a hybrid's calculation of manganese's light (HSE06 ΔSCF on r2SCAN+U's structure, scaled to measurement) gives BaCl4Zn (space group Pnna) a Mn²⁺ photoluminescence (PL) energy of 2.23 eV.